Computed values

crystal, space group, case, method, remark, magnetic moment [μB per atom], observed
TiOsFeAl, F-43m, +2.4% biaxial strain in the (001) plane, r2SCAN, -, 0.2, -
PrAgO3, R-3c, -, HSE06, -, 0.4, -
Ni3Co, P63/mmc, -, PBEsol+SOC, -, 0.9, "Ni3Co (alloy, Fm-3m): saturation moment per atom = 0.9625 μB (magnetic induction)"
CoNi3Se4, P-43m, -1.5% (110) biaxial strain, BLYP, -, 0.2, -
MnRuGe, P63/mmc, -, LDA, -, 0.8, -
GdWO4, Cmmm, -, PBEsol, -, 1.2, -
Co2AuSn, P4/mmm, "+2% biaxial strain in the (100) plane, other dimensions held", MVS, -, 0.7, -
TlCdCrBr6, P312, same cell size and shape as TlCdCrCl6, PBEsol, -, 0.3, -
C15 PuNi2, Fd-3m, -, PBEsol+SOC, "doubtful: the run may have ended in a false, metastable or unconverged electronic or spin state", 0.0, -
Bi2RuAlO6, R-3, +0.5% (0001) biaxial strain, HSEsol, -, 0.1, -
CoAuAgIn, I-4m2, -, WC, -, 0.0, -
Fe2AgIn3, P4/mmm, -, LDA, -, 0.7, -
C12H12Cl4CuN2, P-1, -, rVV10, -, 0.0, -
MnFe3Se4, P-42m, -, AM05, -, 0.0, -
Sr3HfMn2O9, P-3m1, -, HSE06, -, 0.0, -
MnMoP2, P63/mmc, -, PBEsol, -, 0.4, -